DFT results

SnPt₂Sr₂ in Immm | r²SCAN | Fermi-level DOS including spin-orbit effects: 0.53 per eV per atom
In₄PdMg in I4/mcm | r²SCAN | enthalpy of formation: -0.31 eV/atom
Ga2Te2S in Cc | r2SCAN+rVV10 | energy above the ground-state hull: 67 meV/atom | atomisation energy per atom: 3.30 eV/atom | mass density: 5.18 g/cm³ | DFT+SOC formation energy: -0.464 eV/atom
Co₃TbB₂ in P6/mmm | r²SCAN | average volume per atom: 10.8 Å³/atom; vs measured: volume 11.07 Å³/atom (diffraction)